First-principles data

Within GGA-PBE, MoIr (No. 166) is found to have a mean density of states in a window of roughly ±0.2 eV centred on EF of 0.796 states/eV per atom and a Fermi-surface average of vF of 6.357 10⁵ m/s.
Within GGA-PBEsol, Sr2HgCrS4 (P4/mmm) (+4.5% shear strain between [001] and [100]) is found to have a magnetization M of 0.0 μB per atom.
Within HSE06@PBE, Sn2GeSiO8 (No. 143) is found to have a computed band gap of 4.5 eV.
potassium aluminum molybdate (No. 164) ((0001) biaxial strain, ε = +2.4%) was studied in GGA-PBE, where its cell volume per atom equals 17 Å³/atom.
B2 TiCu (Pm-3m) was studied in PW91, where its Fermi-surface average of vF equals 3.052 10⁵ m/s and its largest local spin magnetic moment μ_spin equals 0.581 μ_B.
Within GGA-PBEsol, yttrium orthoaluminate (No. 62) is found to have a computed minimum direct band gap of 5.683 eV.
Within GGA-PBEsol, Hg2PCl (No. 160) is found to have a unit cell dimension a of 4.276 Å, a c-axis length of 21.11 Å, a mass density of 6.971 g/cm³ and a ⟨dNN⟩ of 2.532 Å.
Within MEAM (force field), MnCo4Ni3 (No. 115) (remark: without LO-TO splitting) is found to have a highest optical phonon frequency at Γ of 304 cm-1.
Within GGA-PBEsol, InSbNi2O6 (R3) (-3% biaxial strain in the (0001) plane, other dimensions held) is found to have a largest local spin magnetic moment μ_spin of 1.331 μ_B, an energy relative to the unstrained structure of 29.89 meV atom⁻¹ and an average in-plane stress (tensile positive) of -15.07 GPa. Experimentally, unstrained InSbNi2O6 (trigonal corundum-related Ni3TeO6 type, R3) has an ordered moment of 1.89 μB (for Ni, 1.7 K, neutron powder diffraction).
Within RPBE, KMgP (No. 129) is found to have a bulk modulus B0 of 26 GPa.
Within r²SCAN, Li2SrSnS4 (I-42m) (+2.4% uniaxial strain along [100]) is found to have an ε(0) of 10.
Within B3LYP, Sc3Y2Al3N8 (No. 8) is found to have a computed band gap of 2.4 eV.
Ge2SbInTe5 (No. 156) was studied in HSE06, where its computed minimum direct band gap equals 0.868 eV.
Within PET-MAD-S 1.6 (machine-learned potential), HgZnPt2F12 (No. 2) is found to have a ΔEf of -1.8 eV/atom.
Within PBE+D3(BJ), MoSeTe (No. 187) (P-6m2 atomic arrangement with 0% mixed pairs) is found to have a unit cell dimension a of 3.384 Å, a c-axis length of 13.21 Å, a mass density of 7.673 g/cm³ and a ⟨dNN⟩ of 2.625 Å.
Within PET-OMAD-S (machine-learned potential), GeWO5 (No. 38) is found to have a cell volume per atom of 12 Å³/atom.